DFT results

calcium indium phosphide Ca3InP3 in Pnma
functional: r2SCAN
ΔE_f: -1.2 eV/atom

lithium chromium oxide LiCr2O4 in Imma
functional: r2SCAN
magnetic moment per atom: 0.0 μB/atom

bismuth manganese gallium oxide Bi2MnGaO6 in P21/m
functional: a learned potential, on a structure that the potential relaxed and DFT didn't
MLIP-relaxed volume (no DFT relaxation): 14.08 Å³/atom
formation energy from a machine-learning potential on its own relaxed structure without DFT relaxation: -1.593 eV/atom
machine-learned force field energy above the hull of competing phases (MLFF-optimised geometry, not optimised by DFT): 84 meV atom⁻¹

AsBrHg3O4 in P213
functional: HSE06
calculated min. direct gap: 3.08 eV

Li2HfO3 (lithium hafnate) in C2/c
functional: r2SCAN
crystallographic density D_x: 6.69 g/cm3
energy relative to the most stable decomposition products: -23 meV atom⁻¹
cohesive energy (E_coh): 6.01 eV/atom
lab value: Li2HfO3 (Cc): density 6.54 g/cm³ (directly measured, not X-ray density)

scandium gold silicide ScAuSi in F-43m
functional: r2SCAN+rVV10
mean atomic volume: 19 Å³/atom
lab value: ScAuSi (P-6m2): volume 17.42 Å³/atom (diffraction)

F4O2Pb3Sn in P21/m
functional: PBE
magnetic moment per atom: 0.0 μB/atom

LuO8RbSe2 in P-3m1
functional: r2SCAN
ΔE_f: -1.7 eV/atom